DFT results

Task: estimate the DFT (r2SCAN) result for LuZnAsO in R-3m.
Answer: hole mass (harmonic mean over directions) 0.311 m_e

Task: estimate the rVV10 result for CdPSeTe2 in C2/m (remark: doubtful).
Answer: mean electron mass 0.30 electron masses

Q: What does DFT-LDA give for Ba2AlTaO6 (barium aluminum tantalate) in Fm-3m (external pressure of 8 GPa)?
A: The calculated band gap is 3.71 eV.

Q: What does PET-OMAD-S (machine-learned potential) give for RhBiS in P213?
A: The shear modulus (Hill average) is 62.25 GPa, the Young's modulus (Hill average) is 160.3 GPa, the elastic constant C11 is 229.3 GPa, the elastic constant C12 is 73.92 GPa, the elastic constant C44 is 53.66 GPa and the Poisson's ratio (Hill average) is 0.287.

Task: estimate the optB86b-vdW result for W2MoC3 in Cm.
Answer: density of states within about 0.2 eV of the Fermi level 0.176 states/eV per atom

Q: What does hybrid DFT (HSE06) give for RaAuSeF in P4/nmm (-0.5% equibiaxial strain in (110)) (remark: without LO-TO splitting)?
A: The top optical phonon is 245 cm⁻¹.

Task: estimate the DFT (PBEsol) result for In2CoNiSb2 in R3m (+0.5% equibiaxial strain in (10-10)).
Answer: density of states within about 0.2 eV of the Fermi level 0.364 states/eV per atom, energy relative to the unstrained cell 0.479 meV/atom and mean in-plane stress, positive in tension 0.770 GPa

Task: estimate the r2SCAN+D3(BJ) result for La2GaSbTe6 in Cm.
Answer: lowest optical phonon at the zone centre (negative if imaginary) 19.08 cm⁻¹

Q: What does PET-MAD-S 1.6 (machine-learned potential) give for Sb3AlP3As in Amm2 (remark: doubtful: it relaxed to a cell whose proportions differ from the given one's by over 8%)?
A: The energy of formation is 0.03 eV per atom.

Task: estimate the DFT (r2SCAN) result for V3Mo5 in Im-3m.
Answer: lattice constant a 6.166 Å, density 8.961 g/cm³ and mean distance to the nearest neighbour 2.670 Å

Task: estimate the SevenNet-l3i5 (machine-learned potential) result for Sc2Ru3Ir in R-3m.
Answer: shear modulus (Hill average) 40.76 GPa, Young's modulus (Hill average) 114.2 GPa, elastic constant C11 262.7 GPa, elastic constant C12 158.8 GPa, elastic constant C13 150.0 GPa and elastic constant C33 276.7 GPa

Task: estimate the DFT (r2SCAN) result for Y3CuAl5 in P-62m.
Answer: calculated band gap 0.00 eV

Task: estimate the DFT (r2SCAN) result for BaPdAs in P-6m2.
Answer: density of states within about 0.2 eV of the Fermi level 0.582 states/eV per atom, mean Fermi velocity 4.751 10⁵ m/s, Drude plasma energy (mean over directions) 4.287 eV, Drude plasma energy (in the basal plane) 5.176 eV, Drude plasma energy (along c) 1.242 eV and resistivity times mean free path, ρλ (mean over directions) 18.17 10⁻¹⁶ Ω m²

Task: estimate the DFT (r2SCAN) result for AgRhCuSi in F-43m (fixed IrRhCuSi cell).
Answer: calculated band gap 0.00 eV

Task: estimate the hybrid DFT (HSE06) result for In3Ir2Ag in P4/mmm (fixed Cd3Ir2Ag cell).
Answer: lowest optical phonon at the zone centre (negative if imaginary) 64.26 cm⁻¹

Q: What does DFT (r2SCAN) give for V5Mo in P-3m1 ((0001) in-plane biaxial strain of +2.4%, no out-of-plane cell relaxation)?
A: The density of states within about 0.2 eV of the Fermi level is 1.454 states/eV per atom, the energy relative to the unstrained cell is 20.48 meV/atom and the mean in-plane stress, positive in tension is 9.235 GPa.

Task: estimate the DFT-LDA result for Ca4PAsI2 in P2/m.
Answer: energy of formation -1.62 eV per atom

Task: estimate the DFT (PBEsol) result for chalcostibite copper antimony disulphide (uniaxial strain ε = -1.6% along [010]) (remark: without LO-TO splitting).
Answer: top optical phonon 348 cm⁻¹
Experiment gives CuSbS2 (orthorhombic chalcostibite, Pnma) a highest zone-centre phonon of 332 cm⁻¹ (film, Raman spectroscopy).

Task: estimate the hybrid DFT (HSE06) result for Hg8SSe7 in P3m1.
Answer: calculated band gap 0.00 eV

Q: What does rev-vdW-DF2 give for Ga3SbNAs3 in Pmm2?
A: The energy of formation is 0.07 eV per atom.

Task: estimate the DFT-LDA result for MgTiN2 in R-3m (external pressure of 1.5 GPa).
Answer: calculated band gap 0.24 eV

Q: What does SOGGA11 give for SrNb2Si2C in P4/mmm?
A: The volume is 18.5 Å³ per atom.

Task: estimate the hybrid DFT (HSE06) result for Pt3Ni2Au in P4/mmm (external pressure of 2.5 GPa) (remark: doubtful).
Answer: volume 14.3 Å³ per atom

Q: What does PET-MAD-S 1.6 (machine-learned potential) give for K2TeBr4 in I4/mmm?
A: The energy of formation is -1.40 eV per atom.